According to B1WC, SnS<sub>2</sub> (tin disulfide) (space group P2<sub>1</sub>/c) ((100) plane strained biaxially by -3%) has a calculated smallest direct gap of 2.995 eV. Measurements on unstrained SnS2 (CdI2 type (C6), P-3m1) find a smallest direct gap of 2.88 eV (direct transition, optical absorption).

At the r²SCAN+rVV10 level, CsYbF<sub>3</sub> (space group Pm-3m) (remark: 4f levels left out) shows a calculated smallest direct gap of 8.280 eV.

According to WC, ordered Mg<sub>0.5</sub>Cd<sub>0.5</sub>Se (space group P3m1) (using the MgZnSe<sub>2</sub> cell parameters) has a calculated smallest direct gap of 1.535 eV.

At the HSEsol level, Ga4Al3P2As5 (space group Imm2) shows a calculated smallest direct gap of 1.986 eV.

According to PBE0, Sr<sub>4</sub>GeSeCl<sub>2</sub> (space group P2/m) has a calculated smallest direct gap of 1.114 eV and a median energy of the optical transitions of 4.506 eV.

At the GW (G0W0 from HSE06) level, Hf3ZrO8 (space group Amm2) shows a calculated smallest direct gap of 6.624 eV.

At the r²SCANh level, Cd5MgTe5S (space group Cm) shows a calculated smallest direct gap of 0.791 eV.

According to r2SCAN, MgTe (space group F-43m) has a calculated smallest direct gap of 3.101 eV. As measured, it has a band gap of 3.6 eV.

At the HSE06 level, wurtzite indium arsenide (space group P6<sub>3</sub>mc) (shear strain of +6.75% between the [0001] and [1-100] directions) shows a calculated smallest direct gap of 0.353 eV, an energy relative to the unstrained cell of 10.98 meV/atom and a shear stress of 1.812 GPa. When InAs (wurtzite, P63mc) is measured, the band gap is 0.48 eV (nanostructure, 10 K, polarized photocurrent spectroscopy).

At the r²SCAN+rVV10 level, CAuClSe (space group Cmcm) ((010) plane strained biaxially by -0.5%) shows a calculated smallest direct gap of 2.271 eV.

According to HSE06+D3, Sr<sub>3</sub>Bi<sub>2</sub>Te<sub>6</sub> (space group R-3m) has a calculated smallest direct gap of 1.053 eV.

According to r²SCAN+rVV10, C<sub>2</sub>H<sub>8</sub>ClNOGe (space group P-1) has a calculated smallest direct gap of 4.495 eV.